Calculated properties

CsNbO3 in R3m by MACE-MPA-0 (machine-learned potential) → volume 16.0 Å³ per atom [observed: CsNbO3 (P21/c): volume 18.67 Å³/atom (diffraction)]
SrTiO3 in P63/mmc by r²SCAN → lattice constant a 5.576 Å, lattice constant c 13.74 Å, density 4.940 g/cm³, mean distance to the nearest neighbour 2.084 Å, shortest distance from Ti to another atom 1.902 Å [observed: SrTiO3 (perovskite, cubic, Pm-3m): density 5.116 g/cm³ (298 K, X-ray)]
cubic dititanium carbide by WC → density of states within about 0.4 eV of the Fermi level 0.527 states/eV per atom
HfZr in P-6m2, +2% biaxial strain in the (0001) plane by DFT-LDA → lowest optical phonon at the zone centre (negative if imaginary) 77.84 cm⁻¹
ScBN2 in No. 156, on the lattice of InBN2 by GGA-PBEsol → hole mass (harmonic mean over directions) 0.921 m_e
Sr2InNbO6 in Fm-3m, on the lattice of Sr2InVO6 by GGA-PBEsol → mean distance to the nearest neighbour 2.115 Å, mean distance from the Nb site to its 6 nearest neighbours 1.925 Å
ZrNb5C6 in C2/m by r²SCAN → volume 11.5 Å³ per atom
LaBiSc2O6 in No. 121 by r²SCAN → calculated band gap 2.62 eV